{"formula": "Ca2SiGeO6", "sg": "R-3m", "case": "2 + 2 superlattice", "xc": "MACE-MPA-0 (machine-learned potential)", "formation enthalpy [eV atom⁻¹]": -2.63}
{"formula": "LuCuSi", "sg": "P6_3/mmc, no. 194", "xc": "DFT-PBEsol", "formation enthalpy [eV atom⁻¹]": -0.67}
{"formula": "WO2", "sg": "Pnma", "xc": "DFT-PBEsol", "formation enthalpy [eV atom⁻¹]": -1.79, "observed": "WO2 (monoclinic, P21/c): formation enthalpy = -589.5 kJ/mol (298 K)"}
{"formula": "AgCuAuInBi2", "sg": "Pmm2, no. 25", "case": "(1,1) superlattice", "xc": "PBEsol+D3", "formation enthalpy [eV atom⁻¹]": 0.06}
{"formula": "ordered ZrCuSn0.5Si0.5P", "sg": "P-4m2, no. 115", "xc": "DFT-HSE06", "formation enthalpy [eV atom⁻¹]": -0.69}
{"formula": "RbAlP", "sg": "C2/m, no. 12", "xc": "PET-OMat-S+D3(BJ) (machine-learned potential)", "formation enthalpy [eV atom⁻¹]": -0.47}
{"formula": "Ti2PdIrSiGe", "sg": "P2_1, no. 4", "case": "(2,2) superlattice", "xc": "DFT-PBEsol", "formation enthalpy [eV atom⁻¹]": -0.87}
{"formula": "ordered CsTe0.5Se0.5S2", "sg": "P1, no. 1", "xc": "DFT (LDA)", "remark": "doubtful: it includes the strain energy of another functional's geometry", "formation enthalpy [eV atom⁻¹]": -0.62}
{"formula": "RbO", "sg": "Cmce, no. 64", "xc": "SevenNet-0 (machine-learned potential)", "formation enthalpy [eV atom⁻¹]": -1.02, "observed": "Rb2O2 (Immm): formation enthalpy = -472 kJ/mol, or -1.22 eV/atom (298 K)"}
{"formula": "ordered Sc2MnFeSi1.5Ge0.5", "sg": "Pm, no. 6", "case": "(2,2) superlattice", "xc": "BEEF-vdW", "remark": "doubtful: it includes the strain energy of another functional's geometry", "formation enthalpy [eV atom⁻¹]": -0.57}
{"formula": "ordered RbIn0.5Ga0.5AsH", "sg": "P3m1, no. 156", "case": "(3,3) superlattice", "xc": "optB88-vdW", "remark": "doubtful: it includes the strain energy of another functional's geometry", "formation enthalpy [eV atom⁻¹]": -0.46}
{"formula": "MgTaPtAu", "sg": "P4mm, no. 99", "case": "(1,1) superlattice", "xc": "DFT-r2SCAN", "formation enthalpy [eV atom⁻¹]": -0.53}
{"formula": "ScPd", "sg": "Pm-3m", "xc": "DFT-PBEsol", "formation enthalpy [eV atom⁻¹]": -0.89, "observed": "formation enthalpy = -179 kJ/mol"}
{"formula": "NbMoAs2", "sg": "Pc, no. 7", "case": "(2,2) superlattice", "xc": "PET-MAD-S 1.6 (machine-learned potential)", "formation enthalpy [eV atom⁻¹]": -0.52}
{"formula": "Na2SrCaSb2", "sg": "P-4m2", "case": "2 + 2 superlattice", "xc": "PET-MAD-S 1.6 (machine-learned potential)", "formation enthalpy [eV atom⁻¹]": -0.97}
{"formula": "Ba2Sr2SbBiO", "sg": "I4mm, no. 107", "case": "(1,1) superlattice", "xc": "DFT-r2SCAN", "formation enthalpy [eV atom⁻¹]": -1.70}
{"formula": "Co3Ru3Al5Ge", "sg": "Cmmm, no. 65", "case": "(2,2) superlattice", "xc": "DFT-PBEsol", "formation enthalpy [eV atom⁻¹]": -0.56}
{"formula": "NbAu4Ag", "sg": "P4/mmm, no. 123", "xc": "PET-MAD-S 1.6 (machine-learned potential)", "formation enthalpy [eV atom⁻¹]": -0.09}
{"formula": "UBiTe", "sg": "P4/nmm, no. 129", "xc": "MACE-MPA-0 (machine-learned potential)", "formation enthalpy [eV atom⁻¹]": -0.43}
{"formula": "Mg2HgAs2", "sg": "P3m1, no. 156", "xc": "DFT-HSE06", "formation enthalpy [eV atom⁻¹]": -0.42}
{"formula": "PNBr2", "sg": "Cmc2_1, no. 36", "xc": "r2SCAN+D3(BJ)", "formation enthalpy [eV atom⁻¹]": -0.58}
{"formula": "Ta2NiRh", "sg": "P2/m, no. 10", "case": "(2,2) superlattice", "xc": "DFT-r2SCAN", "formation enthalpy [eV atom⁻¹]": -0.29}
{"formula": "PtAuIn3", "sg": "P2/m", "case": "1 + 1 superlattice", "xc": "LAK", "remark": "doubtful: it includes the strain energy of another functional's geometry", "formation enthalpy [eV atom⁻¹]": -0.37}
{"formula": "LaYIr2Zn", "sg": "Pmmn", "case": "2 + 2 superlattice", "xc": "SevenNet-0 (machine-learned potential)", "formation enthalpy [eV atom⁻¹]": -0.72}
{"formula": "TaNb2SiGe", "sg": "Pmc21", "case": "4 + 4 superlattice", "xc": "PET-MAD-S 1.6 (machine-learned potential)", "formation enthalpy [eV atom⁻¹]": -0.58}
{"formula": "ordered Ta0.5Nb0.5SeS", "sg": "Cm, no. 8", "case": "(1,1) superlattice", "xc": "rev-vdW-DF2", "remark": "doubtful: it includes the strain energy of another functional's geometry", "formation enthalpy [eV atom⁻¹]": -1.04}
{"formula": "BaCaSTe", "sg": "P21/m", "xc": "DFT-r2SCAN", "formation enthalpy [eV atom⁻¹]": -2.16}
{"formula": "LaGdTa2O8", "sg": "P2, no. 3", "case": "(1,1) superlattice", "xc": "DFT-PBEsol", "formation enthalpy [eV atom⁻¹]": -3.33}
{"formula": "IrFe2Co2Ni", "sg": "P2_1, no. 4", "case": "(2,2) superlattice", "xc": "DFT-PBEsol", "formation enthalpy [eV atom⁻¹]": 0.03}
{"formula": "ordered Ba0.5Sr0.5AuP", "sg": "Pmm2, no. 25", "case": "(2,2) superlattice", "xc": "SevenNet-l3i5 (machine-learned potential)", "formation enthalpy [eV atom⁻¹]": -0.86}
{"formula": "ordered Zn0.5Cd0.5S0.5Se0.25Te0.25", "sg": "C2, no. 5", "case": "(1,1) superlattice", "xc": "DFT-PBEsol", "formation enthalpy [eV atom⁻¹]": -0.58}
{"formula": "CaTlSeBr", "sg": "R3m", "xc": "DFT (LDA)", "remark": "doubtful: it includes the strain energy of another functional's geometry", "formation enthalpy [eV atom⁻¹]": -1.61}